r2SCAN run on NaCrTe2 in P-3m1 (remark: the magnetic order is undecided) finished: maximum on-site magnetic moment = 3.22 μB, saturation magnetisation μ_0M_s = 0.00 T, energy of the lowest non-ferromagnetic order relative to the ferromagnetic state = 0.0 meV per magnetic atom [observed: saturation moment per atom = 0.65 μB (single crystal, in a saturating field, 2 K, SQUID magnetometry)]
r2SCAN run on La7Nb24VO72 in P1 (remark: the magnetic order is undecided) finished: maximum on-site magnetic moment = 1.48 μB, saturation magnetisation μ_0M_s = 0.02 T
r2SCAN+U run on Li₅Ni₂Fe₅O₁₂ in Cm finished: maximum on-site magnetic moment = 3.94 μB, saturation magnetisation μ_0M_s = 0.00 T, energy of the lowest non-ferromagnetic order relative to the ferromagnetic state = -144 meV per magnetic atom
r2SCAN+rVV10 run on Cd2CoBr6 in P-31m finished: maximum on-site magnetic moment = 2.60 μB, saturation magnetisation μ_0M_s = 0.00 T, energy of the lowest non-ferromagnetic order relative to the ferromagnetic state = -2 meV per magnetic atom
r2SCAN run on Eu5Ru2O12 in C2/m finished: maximum on-site magnetic moment = 6.01 μB, saturation magnetisation μ_0M_s = 0.00 T, energy of the lowest non-ferromagnetic order relative to the ferromagnetic state = -2 meV per magnetic atom
r2SCAN run on Fe₆CoAl in R3m finished: maximum on-site magnetic moment = 2.83 μB, saturation magnetisation μ_0M_s = 2.10 T, magnitude of the spin polarization at the Fermi level = 31 %, energy of the lowest non-ferromagnetic order relative to the ferromagnetic state = 63 meV per magnetic atom
r2SCAN run on Zr2Co3Ni4 in Fmmm (remark: the magnetic order is undecided) finished: maximum on-site magnetic moment = 1.68 μB, saturation magnetisation μ_0M_s = 0.44 T, magnitude of the spin polarization at the Fermi level = 24 %, energy of the lowest non-ferromagnetic order relative to the ferromagnetic state = 2 meV per magnetic atom
r2SCANh run on Zn₁₆CrHf₇O₃₂ in C2/m (remark: the magnetic order is undecided) finished: maximum on-site magnetic moment = 1.76 μB, saturation magnetisation μ_0M_s = 0.03 T
r2SCAN run on PrMnSi₂ in Cmcm (remark: 4f moments left out) finished: maximum on-site magnetic moment = 3.31 μB, saturation magnetisation μ_0M_s = 0.00 T, magnitude of the spin polarization at the Fermi level = 0.00 %, energy of the lowest non-ferromagnetic order relative to the ferromagnetic state = -42 meV per magnetic atom [observed: ordered moment = 2.35 μB (TbFeSi2 type, for Mn, neutron diffraction), saturation moment per atom = 1 μB (powder, in a saturating field, 4.2 K, magnetisation extrapolated to infinite field)]
r2SCAN run on Ti₄AgC₃ in P6₃/mmc (remark: the magnetic order is undecided) finished: maximum on-site magnetic moment = 0.05 μB, saturation magnetisation μ_0M_s = 0.03 T, magnitude of the spin polarization at the Fermi level = 15 %, energy of the lowest non-ferromagnetic order relative to the ferromagnetic state = 1 meV per magnetic atom
HSE06 run on LiNiSbO₄ in P4₁22 finished: maximum on-site magnetic moment = 1.70 μB, saturation magnetisation μ_0M_s = 0.00 T, energy of the lowest non-ferromagnetic order relative to the ferromagnetic state = -2 meV per magnetic atom
r2SCANh run on MnSn₇O₁₆ in Immm finished: maximum on-site magnetic moment = 2.65 μB, saturation magnetisation μ_0M_s = 0.00 T, energy of the lowest non-ferromagnetic order relative to the ferromagnetic state = -1 meV per magnetic atom
r2SCAN run on FeBi2 in I4/mcm finished: maximum on-site magnetic moment = 2.98 μB, saturation magnetisation μ_0M_s = 0.00 T, magnitude of the spin polarization at the Fermi level = 0.00 %, energy of the lowest non-ferromagnetic order relative to the ferromagnetic state = -16 meV per magnetic atom
r2SCAN run on Ag₂P₃O₉ in P6₃/mcm (remark: the magnetic order is undecided) finished: maximum on-site magnetic moment = 0.29 μB, saturation magnetisation μ_0M_s = 0.06 T, magnitude of the spin polarization at the Fermi level = 96 %, energy of the lowest non-ferromagnetic order relative to the ferromagnetic state = 0.0 meV per magnetic atom
r2SCAN run on Zr₃CoGe₂ in Pnma finished: maximum on-site magnetic moment = 0.86 μB, saturation magnetisation μ_0M_s = 0.00 T, magnitude of the spin polarization at the Fermi level = 0.00 %, energy of the lowest non-ferromagnetic order relative to the ferromagnetic state = -14 meV per magnetic atom
r2SCAN run on ScMoGe in P-62m (remark: the magnetic order is undecided) finished: maximum on-site magnetic moment = 0.65 μB, saturation magnetisation μ_0M_s = 0.17 T, magnitude of the spin polarization at the Fermi level = 20 %, energy of the lowest non-ferromagnetic order relative to the ferromagnetic state = 3 meV per magnetic atom
r2SCAN+U run on ilmenite-type MnSnO3 in R-3 finished: maximum on-site magnetic moment = 4.21 μB, saturation magnetisation μ_0M_s = 0.00 T, energy of the lowest non-ferromagnetic order relative to the ferromagnetic state = -13 meV per magnetic atom
r2SCAN run on Ti₃Co₄Ga in R3̄m finished: maximum on-site magnetic moment = 1.29 μB, saturation magnetisation μ_0M_s = 0.34 T, magnitude of the spin polarization at the Fermi level = 100 %, energy of the lowest non-ferromagnetic order relative to the ferromagnetic state = 67 meV per magnetic atom
r2SCAN run on Sc₄V₂O₉ in P3̄c1 (remark: the magnetic order is undecided) finished: maximum on-site magnetic moment = 1.48 μB, saturation magnetisation μ_0M_s = 0.28 T
r2SCAN run on Ag₈Hg₃RhSn₄Se₁₆ in Cm finished: maximum on-site magnetic moment = 1.49 μB, saturation magnetisation μ_0M_s = 0.00 T, magnitude of the spin polarization at the Fermi level = 0.00 %, energy of the lowest non-ferromagnetic order relative to the ferromagnetic state = -21 meV per magnetic atom
r2SCAN run on Ti₄ZnN₂ in R3̄m (remark: the magnetic order is undecided) finished: maximum on-site magnetic moment = 0.11 μB, saturation magnetisation μ_0M_s = 0.07 T, magnitude of the spin polarization at the Fermi level = 15 %, energy of the lowest non-ferromagnetic order relative to the ferromagnetic state = 1 meV per magnetic atom
r2SCAN+rVV10 run on Ag₂MoBr₆ in R3̄ finished: maximum on-site magnetic moment = 1.78 μB, saturation magnetisation μ_0M_s = 0.10 T, energy of the lowest non-ferromagnetic order relative to the ferromagnetic state = 33 meV per magnetic atom
r2SCAN+U run on Ga₂VO₄ in P4₁22 finished: maximum on-site magnetic moment = 2.16 μB, saturation magnetisation μ_0M_s = 0.00 T, energy of the lowest non-ferromagnetic order relative to the ferromagnetic state = -176 meV per magnetic atom
r2SCAN+U run on Ca₂₄Co₅ScO₃₆ in P3̄ (remark: the magnetic order is undecided) finished: maximum on-site magnetic moment = 1.09 μB, saturation magnetisation μ_0M_s = 0.09 T, magnitude of the spin polarization at the Fermi level = 92 %, energy of the lowest non-ferromagnetic order relative to the ferromagnetic state = 2 meV per magnetic atom
r2SCAN run on NbVC₂ in R3̄m (remark: the magnetic order is undecided) finished: maximum on-site magnetic moment = 0.32 μB, saturation magnetisation μ_0M_s = 0.00 T, magnitude of the spin polarization at the Fermi level = 0.00 %, energy of the lowest non-ferromagnetic order relative to the ferromagnetic state = -1 meV per magnetic atom
r2SCAN run on Fe₁₄CoGa in Cmmm finished: maximum on-site magnetic moment = 2.83 μB, saturation magnetisation μ_0M_s = 2.38 T, magnitude of the spin polarization at the Fermi level = 35 %, energy of the lowest non-ferromagnetic order relative to the ferromagnetic state = 99 meV per magnetic atom
r2SCAN run on Y₈FeNi₇Bi₈ in F4̄3m (remark: the magnetic order is undecided) finished: maximum on-site magnetic moment = 2.21 μB, saturation magnetisation μ_0M_s = 0.04 T, magnitude of the spin polarization at the Fermi level = 65 %, energy of the lowest non-ferromagnetic order relative to the ferromagnetic state = -1 meV per magnetic atom
r2SCAN run on Zr₂Co₃Ga in P6₃/mmc finished: maximum on-site magnetic moment = 1.58 μB, saturation magnetisation μ_0M_s = 0.00 T, magnitude of the spin polarization at the Fermi level = 0.00 %, energy of the lowest non-ferromagnetic order relative to the ferromagnetic state = -16 meV per magnetic atom
r2SCAN run on In₈Al(AsF₆)₇F₆ in R3̄ finished: maximum on-site magnetic moment = 0.19 μB, saturation magnetisation μ_0M_s = 0.00 T, energy of the lowest non-ferromagnetic order relative to the ferromagnetic state = -3 meV per magnetic atom
r2SCAN+U run on Mg2V4O9 in C2/c finished: maximum on-site magnetic moment = 1.45 μB, saturation magnetisation μ_0M_s = 0.00 T, energy of the lowest non-ferromagnetic order relative to the ferromagnetic state = -2.2 meV per magnetic atom
r2SCAN run on CrBe7Sn8Sb16 in I-4 (remark: the magnetic order is undecided) finished: maximum on-site magnetic moment = 3.58 μB, saturation magnetisation μ_0M_s = 0.05 T, magnitude of the spin polarization at the Fermi level = 100 %, energy of the lowest non-ferromagnetic order relative to the ferromagnetic state = 2 meV per magnetic atom
r2SCAN+rVV10 run on VAl₃₁Bi₁₆Sb₁₆ in C2 finished: maximum on-site magnetic moment = 2.16 μB, saturation magnetisation μ_0M_s = 0.00 T, energy of the lowest non-ferromagnetic order relative to the ferromagnetic state = -2 meV per magnetic atom